Computed values

GGA-PBE run on NiFe (R-3m), under uniaxial strain of -1% in the [0001] direction finished: net magnetization = 1.6 μB per atom; vs lab value: unstrained Fe0.5Ni0.5 (alloy, Fm-3m): saturation moment per atom = 1.56 μB (single crystal, 300 K, disordered, volume magnetization)
GGA-PBE run on CdZn3Se3Te (Cm), under uniaxial strain of -3.6% in the [010] direction finished: volume per atom = 26 Å^3/atom
r2SCANh run on TiSi3O8 (Cmmm), -2.4% biaxial (100) strain at constant perpendicular cell length finished: computed VBM–CBM gap = 3.4 eV
PBE+SOC run on SnSb2Te4, sheet, +1.6% biaxial strain in its plane finished: electron affinity (EA) = 4.7 eV
r²SCAN run on CrBO3 (R-3c) finished: largest local magnetic moment (spin contribution) = 2.475 Bohr magnetons
GGA-PBE run on HfTiMo2C4 (C2/m) finished: volume per atom = 11 Å^3/atom
PET-OMat-S (machine-learned potential) run on Co3Pt2Mn2 (I4/mmm) finished: minimum optical phonon frequency ω_min at the Γ point (imaginary modes negative) = 69.65 cm^-1
GGA-PBE run on AgNi2Al (P3m1), -2.4% (10-10) biaxial strain finished: unit cell dimension c = 8.162 angstrom, ρ_calc = 7.863 g/cc, ⟨d_NN⟩ = 2.491 angstrom, shortest Al–X distance (X in the first shell) = 2.416 angstrom, longest Al–X distance (X = first-shell neighbor) = 2.781 angstrom, perpendicular strain ε_⊥ along the (10-10) normal = 2.544 %
PET-MAD-S 1.6 (machine-learned potential) run on TiTaVSi6 (P2), under uniaxial strain of +2% in the [010] direction finished: E_strained − E_unstrained = 5.675 meV per atom, uniaxial stress (tension positive) = 6.757 GPa
vdW-DF-C09 run on Ti2SSe2Te (Cm) finished: computed VBM–CBM gap = 0.0 eV
r²SCAN run on BaSrNb2O6 (P4/mmm), external pressure of 20 GPa finished: volume change = -8.454 %
GGA-PBEsol run on NbSSe (P-6m2), under uniaxial strain of -3% in the [0001] direction (remark: doubtful) finished: electronic DOS in a window of about ±0.4 eV centered on the Fermi energy = 0.694 states/eV per atom
PBE+U run on Cs5Mn3O6 (I-42d) finished: volume per atom = 24 Å^3/atom
r²SCAN run on LuScSi2O7 (C2), -1.6% (010) biaxial strain finished: computed direct gap E_g,dir = 5.466 eV
DFT-LDA run on FeB-type TiSi (Pnma), -2% uniaxial strain along [100] finished: volume per atom = 14 Å^3/atom
HSE run on SrPbZrHfO6 (I-4), in the SrPbZrTiO6 lattice finished: computed direct gap E_g,dir = 4.598 eV
GGA-PBE run on RuNiSi4 (P4/mmm) finished: formation energy = -0.3 eV per atom
GGA-PBEsol run on Hf2ZrTiN4 (P2/m), -1.5% (001) biaxial strain finished: longest Ti–X distance (X = first-shell neighbor) = 2.191 angstrom, perpendicular strain ε_⊥ along the (001) normal = 1.290 %
MACE-MPA-0+D3(BJ) (machine-learned potential) run on SbTaO4 (Cmmm) finished: bulk elastic modulus = 158 GPa
DFT-LDA run on Si finished: Hill-averaged Poisson ratio = 0.231, empirical Vickers hardness estimate = 9.502 GPa, longitudinal sound speed in the polycrystalline material = 8.743 km s⁻¹, speed of sound (shear waves, polycrystal) = 5.172 km s⁻¹, Debye temperature (elastic) = 630.2 K; vs lab value: Poisson's ratio = 0.28 (diamond cubic, 300 K, (100) orientation), Knoop hardness = 1150 kgf/mm² (diamond, 300 K), longitudinal speed of sound = 8.43 km/s (approximate), transverse speed of sound = 5.41 km/s, Debye temperature = 636 K (calorimetric, near 0 K, from T^3 law)
GGA-PBE run on CdMgSn2O6 (R3) finished: a-axis length = 5.449 angstrom, unit cell dimension c = 14.64 angstrom, ρ_calc = 6.219 g/cc, ⟨d_NN⟩ = 2.091 angstrom, shortest O–X distance (X in the first shell) = 2.067 angstrom, longest O–X distance (X = first-shell neighbor) = 2.240 angstrom
GGA-PBE run on Mn2SSe (C222) finished: volume per atom = 22 Å^3/atom
r²SCAN run on Li8PbO6 (R-3), external pressure of 2.5 GPa finished: electron effective mass = 0.79 m_e
GGA-PBE run on Cu2InAlS4 (P-3m1) finished: formation energy = -0.5 eV per atom
DFT-LDA run on SbVN2Cl2, sheet, +1.6% biaxial strain in its plane finished: electronic DOS in a window of about ±0.2 eV centered on the Fermi energy = 0.345 states/eV per atom
MACE-MPA-0+D3(BJ) (machine-learned potential) run on LaSc2BiO6 (R3) finished: G_VRH = 60.63 GPa, aggregate Young's modulus Y (VRH) = 154.5 GPa, elastic constant C11 = 254.4 GPa, elastic constant C12 = 124.2 GPa, elastic constant C13 = 65.40 GPa, elastic constant C33 = 117.2 GPa
AM05 run on SnPbO3 (Amm2), -3.6% biaxial (001) strain at constant perpendicular cell length finished: electron effective mass = 0.27 m_e
PET-OMat-S (machine-learned potential) run on Sc2BN3 (P-3m1) finished: minimum optical phonon frequency ω_min at the Γ point (imaginary modes negative) = -514.8 cm^-1
GGA-PBEsol run on GeWTe3, ultrathin sheet finished: E_vac − E_VBM = 4.4 eV
SevenNet-0 (machine-learned potential) run on LaAlO3 (Imma), external pressure of 8 GPa finished: volume per atom = 11 Å^3/atom; vs lab value: LaAlO3 (Pm-3m) at ambient pressure: volume = 11.08 Å³/atom (diffraction)
GFN1-xTB (tight binding) run on ordered NbS0.75Se1.25 (P3m1), +3% (0001) biaxial strain finished: E_strained − E_unstrained = 11.68 meV per atom, mean in-plane normal stress in the tension-positive convention = 3.273 GPa
GGA-PBE run on PbGe7 (Pmm2) finished: ρ_calc = 5.703 g/cc, ⟨d_NN⟩ = 2.532 angstrom, a-axis length = 4.161 angstrom, b-axis length = 8.401 angstrom, unit cell dimension c = 5.960 angstrom, mean bond length between the Pb site and its 4 nearest neighbours = 2.726 angstrom